Simulation summary

- Pb7SnTe8 [P4/mmm]: rVV10 (remark: doubtful: it includes the strain energy of another functional's geometry) formation energy from the elements -0.38 eV/atom
- Mo2PtCu [Pmm2]: HSE12s D(E) averaged from about 0.2 eV below to about 0.2 eV above E_F 0.441 states/eV per atom, average Fermi velocity 4.783 10⁵ m/s
- orthorhombic dicadmium stannate: HSE maximum distance from Sn to its first-shell neighbors 2.099 angstrom
- BaCaGa4O8 [Imm2, No. 44]: GGA-PBEsol calculated lowest direct band-gap energy E_dir 3.130 eV
- zinc-blende GaAs [F-43m], +3.6% uniaxial strain along [111]: GFN1-xTB (tight binding) strain energy 8.499 meV/atom, uniaxial stress (tension positive) 3.110 GPa
- Mg2Cd5S7 [R3m]: MACE-MPA-0 (machine-learned potential) lowest optical-branch frequency at the BZ center (negative for an imaginary mode) 22.05 cm^-1
- LuCo2Ge2 [I4/mmm]: MS-B86bl calculated E_g 0.00 eV
- Pt4AuCu [P4/mmm]: GGA-PBEsol lowest optical-branch frequency at the BZ center (negative for an imaginary mode) 49.31 cm^-1, basal-plane ρ_e-ph at 300 K 11.13 micro-ohm cm, phonon resistivity ρ_ph parallel to c at T = 300 K 13.89 micro-ohm cm, electron-phonon coupling strength λ 0.370, electron mean free path at 300 K 6.927 nm
- CdCo3Al2 [P4/mmm, No. 123]: r²SCAN ρλ along the c-axis 22.88 10⁻¹⁶ Ω m²
- BaAu2AgZn2 [C2/m, No. 12]: r²SCAN+D3(BJ) D(E) averaged from about 0.4 eV below to about 0.4 eV above E_F 0.343 states/eV per atom
- SnVS3Se [P3m1, No. 156]: r²SCAN+rVV10 magnetization M 0.17 μB/atom
- VRuPtAu [Pmmm]: GGA-PBEsol (remark: doubtful: the cell and its end members may not have kept one structure) VRuPt2–VRuAu2 mixing energy (P4/mmm endmembers as reference) 46.56 meV/atom
- CuBiOTe [P4/nmm, No. 129], uniaxial strain ε = -1.5% along [100]: HSE (remark: doubtful) calculated lowest direct band-gap energy E_dir 0.861 eV
- Hg2Cu3S5 [R3m]: PET-OMat-S (machine-learned potential) (remark: without LO-TO splitting) highest-frequency Γ mode without LO–TO splitting 307 cm^-1
- GaAl2P3 [Imm2, No. 44], uniaxial strain ε = -1% along [100]: r²SCAN cell parameter a 3.827 angstrom, lattice constant b 11.60 angstrom, lattice constant c 5.488 angstrom, density 2.953 g/cc, average nearest-neighbor distance 2.359 angstrom, shortest Al nearest-neighbour distance 2.359 angstrom
- TiFe2Co2Au [Imm2, No. 44], -1% biaxial strain parallel to (001): GGA-PBEsol (remark: doubtful) lowest optical-branch frequency at the BZ center (negative for an imaginary mode) 134.0 cm^-1
- Na2SeI4 [I4/mmm]: HSE elastic constant C44 -0.94 GPa
- Zn5SSe3Te [R3m, No. 160]: PET-OMAD-S (machine-learned potential) volume per atom 18.6 Å³ per atom
- YScGe2 [Amm2]: HSE volume per atom 20.9 Å³ per atom
- RbMgH2F [P4/mmm, No. 123]: r²SCAN+D4+SOC volume per atom 13.5 Å³ per atom
- MgCd3Hg2S6 [P3m1], +1.6% uniaxial strain along [11-20], other dimensions held: SevenNet-l3i5+D3(BJ) (machine-learned potential) lowest optical-branch frequency at the BZ center (negative for an imaginary mode) 19.24 cm^-1
- Nb2CrFe [Fm-3m, No. 225]: r²SCAN lowest optical-branch frequency at the BZ center (negative for an imaginary mode) 230.0 cm^-1
- Mg2Al2Te4Se [P-3m1, No. 164], uniaxial strain ε = +1% along [1-100]: HSE06+D3 calculated E_g 1.51 eV
- Ca2AgCd [P4/mmm, No. 123]: optB88-vdW D(E) averaged from about 0.2 eV below to about 0.2 eV above E_F 0.816 states/eV per atom
- Rh2PtCuAl4 [C222, No. 21]: MACE-MPA-0 (machine-learned potential) formation energy from the elements -0.84 eV/atom
- ZnSc2O4 spinel: PET-MAD-S 1.6 (machine-learned potential) G_VRH 80.08 GPa, VRH Young's modulus 206.4 GPa, elastic constant C11 243.8 GPa, elastic constant C12 122.5 GPa, elastic constant C44 96.45 GPa, Voigt-Reuss-Hill Poisson ratio ν_VRH 0.289
- GeIBr2 [C2/m, No. 12]: r²SCAN+D3(BJ) formation energy from the elements -0.76 eV/atom
- TaMo3Au2 [Amm2, No. 38]: EAM (force field) (remark: doubtful: it relaxed to a cell whose proportions differ from the given one's by over 8%) compression modulus 185 GPa
- K2Na2ZrS3Se [Cm, No. 8]: r²SCAN formation energy from the elements -1.53 eV/atom
- SiO2 (silicon(IV) oxide) [Cc, No. 9]: GGA-PBEsol volume per atom 15.4 Å³ per atom [experimental value: volume = 14.74 Å³/atom (diffraction)]
- Cd4BeSeTe4 [I-4m2, No. 119]: HSE formation energy from the elements -0.57 eV/atom
- Ta3Ir [Pm-3n, No. 223], at the lattice parameters of Mo3Ir: BEEF-vdW D(E) averaged from about 0.2 eV below to about 0.2 eV above E_F 0.440 states/eV per atom